DFT results

AM05 gives the potassium gadolinium fluoride K₃GdF₆ (P2₁/c) an a of 6.396 angstrom, a cell parameter along the b axis of 6.630 angstrom, a c-axis lattice parameter of 11.111 angstrom and a β angle of 124.28 °. In experiments on K3GdF6 (P21/c), a = 6.376, b = 6.592 Å (single crystal, single-crystal X-ray diffraction, on the paper's own axes).

r2SCAN+rVV10 gives zinc-blende CdTe (F-43m) an a of 6.520 angstrom. In experiments on it, a = 6.477 Å (sphalerite, 298 K).

r2SCAN+D4 predicts that Tl2O3 (Ia-3) has an a of 10.578 angstrom. As measured, Tl2O3 (Ia-3) has a = 10.59 Å (D5_3 (bixbyite type), diffraction).

DFT-PBEsol gives RuGa2 (Fddd) an a of 4.719 angstrom, a cell parameter along the b axis of 8.145 angstrom and a c-axis lattice parameter of 8.668 angstrom. Experimentally, it has a = 8.19, c = 8.712 Å (orthorhombic TiSi2 type, ceramic, powder XRD, on the paper's own axes).

r2SCAN+rVV10 predicts that the bismuth molybdenum oxide Bi₂Mo₃O₁₂ (P2₁/c) has an a of 7.678 angstrom, a cell parameter along the b axis of 11.364 angstrom, a c-axis lattice parameter of 11.843 angstrom and a β angle of 115.12 °.

SCAN gives BaSO4 (Pnma) an a of 8.882 angstrom, a cell parameter along the b axis of 5.445 angstrom and a c-axis lattice parameter of 7.156 angstrom. When it is measured, a = 8.881 Å (synchrotron powder XRD, on the paper's own axes).

r2SCANh predicts that γ′-Fe4N (Pm-3m) has an a of 3.801 angstrom. In the lab, it shows a = 3.8 Å (γ' (cubic)).

HSEsol predicts that La3Se4 (I-43d) has an a of 8.966 angstrom. Measurements on it find a = 9.048 Å (diffraction).

revPBE gives rhombohedral Sb an a of 4.392 angstrom and a c-axis lattice parameter of 11.822 angstrom. When Sb (R-3m) is measured, a = 4.308, c = 11.274 Å.

DFT-PBEsol predicts that Ca2Fe2O5 (Pnma) has an a of 5.391 angstrom, a cell parameter along the b axis of 14.609 angstrom and a c-axis lattice parameter of 5.505 angstrom. In the lab, it shows a = 5.39, b = 14.68, c = 5.64 Å (diffraction, on the paper's own axes).

optB88-vdW gives InHg₇S₆Cl₅ (P-1) an a of 7.523 angstrom, a cell parameter along the b axis of 10.530 angstrom, a c-axis lattice parameter of 13.915 angstrom, a lattice angle α of 109.09 °, a β angle of 105.38 ° and an angle between the a and b axes of 93.31 °.

MS2 gives B1 BaO an a of 5.528 angstrom. In experiments on it, a = 5.5 Å (fcc).

BLYP gives the yttrium boride YB₄ (P4/mbm) an a of 7.148 angstrom and a c-axis lattice parameter of 4.062 angstrom. In the lab, YB4 (P4/mbm) shows a = 7.09, c = 4.01 Å (tetragonal D1e).

AM05 gives cubic ZnTe an a of 6.094 angstrom. Experimentally, it has a = 6.104 Å (cubic, 300 K).

SCAN predicts that monticellite (CaMgSiO4) (Pnma) has an a of 11.052 angstrom, a cell parameter along the b axis of 6.345 angstrom and a c-axis lattice parameter of 4.801 angstrom. Experiment gives it a = 11.105, b = 6.381, c = 4.821 Å (diffraction, on the paper's own axes).

DFT (LDA) predicts that FeB-type MnB (Pnma) has an a of 5.293 angstrom, a cell parameter along the b axis of 2.935 angstrom and a c-axis lattice parameter of 4.017 angstrom. Experiment gives it a = 5.58, b = 2.98, c = 4.15 Å (room-temperature XRD, on the paper's own axes).

DFT (LDA) gives orthorhombic ZnGeN₂ an a of 5.395 angstrom, a cell parameter along the b axis of 6.340 angstrom and a c-axis lattice parameter of 5.139 angstrom. Experimentally, ZnGeN2 (Pna21) has a = 5.467, b = 6.446, c = 5.191 Å (powder XRD, on the paper's own axes).

r2SCAN-L gives rhombohedral Sb₂Te₃ an a of 4.308 angstrom and a c-axis lattice parameter of 32.368 angstrom. Measurements on Sb2Te3 (R-3m) find a = 4.264, c = 30.458 Å (tetradymite, 298 K).

PBE0 predicts that the bismuth cadmium sulfide Bi₂CdS₄ (C2/m) has an a of 13.193 angstrom, a cell parameter along the b axis of 3.983 angstrom, a c-axis lattice parameter of 15.059 angstrom and a β angle of 115.31 °. When it is measured, a = 13.12, b = 3.986, c = 14.623 Å (single crystal, 296.2 K, single-crystal X-ray diffraction, on the paper's own axes).

DFT-r2SCAN gives cubic Hf₃N₄ an a of 6.696 angstrom. Measurements on Hf3N4 (I-43d) find a = 6.701 Å (powder X-ray diffraction).

PBE+D3 gives the potassium mercury tin sulfide K₂Hg₃Sn₂S₈ (Aea2) an a of 19.607 angstrom, a cell parameter along the b axis of 9.915 angstrom and a c-axis lattice parameter of 8.392 angstrom. Experimentally, K2Hg3Sn2S8 (Aea2) has a = 19.563, b = 9.853, c = 8.467 Å (293 K, diffraction, on the paper's own axes).

DFT-HSE06 predicts that orthorhombic perovskite MnNaF₃ has an a of 5.770 angstrom, a cell parameter along the b axis of 8.020 angstrom and a c-axis lattice parameter of 5.547 angstrom. Experiment gives MnNaF3 (Pnma) a = 5.747, b = 8.004, c = 5.548 Å (diffraction, on the paper's own axes).

DFT-HSE06 predicts that Rb3Ti3O(PO4)3(P2O7) (Pca21) has an a of 18.425 angstrom, a cell parameter along the b axis of 6.308 angstrom and a c-axis lattice parameter of 14.868 angstrom. When it is measured, a = 18.297, b = 6.304, c = 14.794 Å (orthorhombic, single crystal, 296.15 K, single-crystal XRD, on the paper's own axes).

DFT-r2SCAN gives α-Zn3P2 (P42/nmc) an a of 8.039 angstrom. Measurements on it find a = 8.09, c = 11.45 Å (tetragonal).

revPBE gives spinel Cr₂CdS₄ (Fd-3m) an a of 10.398 angstrom. In the lab, Cr2CdS4 (Fd-3m) shows a = 10.243 Å (spinel).

rVV10 predicts that Ca4GdO(BO3)3 (Cm) has an a of 8.120 angstrom, a cell parameter along the b axis of 16.121 angstrom, a c-axis lattice parameter of 3.566 angstrom and a β angle of 101.13 °. Measurements on it find a = 8.105, b = 16.032, c = 3.56 Å (295 K, powder XRD, on the paper's own axes).

DFT-HSE06 predicts that Ba6Al4(B6O13)(B6O14)(BO3)2 (P-1) has an a of 7.039 angstrom, a cell parameter along the b axis of 13.978 angstrom, a c-axis lattice parameter of 14.745 angstrom, a lattice angle α of 86.86 °, a β angle of 88.96 ° and an angle between the a and b axes of 83.88 °.

r2SCANh gives inyoite (CaB₃O₃(OH)₅·4H₂O) an a of 8.314 angstrom, a cell parameter along the b axis of 12.028 angstrom, a c-axis lattice parameter of 10.556 angstrom and a β angle of 114.05 °.

revPBE+D3 gives ZnWO4 (P2/c) an a of 4.700 angstrom, a cell parameter along the b axis of 5.773 angstrom, a c-axis lattice parameter of 4.943 angstrom and a β angle of 90.63 °. In the lab, ZnWO4 (P2/c) shows a = 4.68, b = 5.712, c = 4.933 Å (wolframite, powder x-ray diffraction, on the paper's own axes).

DFT-PBEsol predicts that cubic Rb₂TeI₆ has an a of 11.518 angstrom.

optB88-vdW gives CuSiO₃·H₂O dioptase an a of 14.680 angstrom and a c-axis lattice parameter of 7.813 angstrom. Experiment gives it a = 14.61, c = 7.8 Å (dioptase (phenacite type), 298 K, X-ray diffraction).

rev-vdW-DF2 gives the Ni-Mn-Ga compound Ni₂MnGa (Fm-3m) an a of 5.766 angstrom. When it is measured, a = 5.825 Å (L2_1, 298 K).